crystal, space group, case, theory, remark, result, observed
TaRuRhGa, I-4m2, "zinc atom occupying a gallium lattice site (ZnGa), 1 of 8 replaced", PET-OMat-S (machine-learned potential), -, energy of substitution 0.27 eV, -
La5Ag4, C2/m, "(010) surface, 6.0 Å film", r2SCAN+D3(BJ)+SOC, -, work function 3.02 eV, -
(001) SrMgSn surface, Pnma, 8.7 Å thick layer, r2SCAN meta-GGA, -, average distance from each atom to its closest neighbor 3.024 Å; separation of the film's two opposite outermost atomic planes 7.714 Å; minimum nearest-neighbour distance 2.833 Å, -
(010) In2CrTeO8 surface, Cmmm, 10.3 Å thick layer, r2SCAN meta-GGA, -, EA 6.62 eV, -
(11-20) In2Al2BAs5 surface, R3m, 4.0 Å thick layer, HSE06 hybrid DFT, -, calculated E_g (direct) 2.193 eV, -
rubidium hexaiodopalladate (Rb2PdI6), I4/m, "(101) surface plane, 6.3 Å thick layer", LAK, doubtful: it includes the strain energy of another functional's geometry, surface formation energy 0.10 J/m^2, -
Hf5Mo5Ge6, P321, -, DFT-LDA, -, density of states N(E) averaged over approximately E_F ± 0.4 eV 0.687 states/eV per atom, -
PdCoNiAuIn6, Pm, -, r2SCAN meta-GGA, -, density of states N(E) averaged over approximately E_F ± 0.4 eV 0.359 states/eV per atom; alloy formation enthalpy from the Pm parent compounds PdNi2AuIn6 and PdCo2AuIn6 -3.448 meV/atom, -
BaMgAuGa2, Imm2, "(010) surface, 11.4 Å film", HSE06 hybrid DFT, -, work function 3.37 eV, -
Bi5SbS2Te7, Cm, "sheet, 1 layer", HISS, -, ionization energy 6.00 eV, -
HfO2, Pbcn, -, DFT (PBEsol), -, calculated widest DOS gap near the Fermi level E_F 4.685 eV; calculated occupied-unoccupied gap 4.685 eV, HfO2 (P21/c): band gap 5.9 eV
(101) Pt2Ag3 surface, I4/mmm, 11.0 Å thick layer, HSE06 hybrid DFT, -, density of states N(E) averaged over approximately E_F ± 0.2 eV 0.271 states/eV per atom, -
NaHCN2, Pbcm, "neutral N vacancy (3-fold site), 40-atom cell", DFT (PBEsol), doubtful: the cell isn't fully relaxed, net spin magnetization integrated over the cell 1 μ_B; largest on-site spin moment 0.176 μ_B, -
InAl2Ga2BP6, Cm, -, MACE-MPA-0 (machine-learned potential), -, shear modulus (VRH average) 39.20 GPa; Young's modulus (Voigt–Reuss–Hill average) 101.7 GPa; maximum zone-centre vibrational frequency of the computational cell 490.4 cm⁻¹; alloy formation enthalpy from the Cm parent compounds InGa4BP6 and InAl4BP6 0.124 meV/atom; ν_H 0.296; estimated Vickers hardness (empirical correlation) 5.920 GPa, -
L12 FePt3, Pm-3m, "magnesium atom occupying an iron lattice site (MgFe), 1 of 8 replaced", PET-OMat-S (machine-learned potential), not the ground state, energy of substitution -1.58 eV, -
LaSc5Al4, P4/mmm, -, HISS, -, density of states N(E) averaged over approximately E_F ± 0.4 eV 0.453 states/eV per atom, -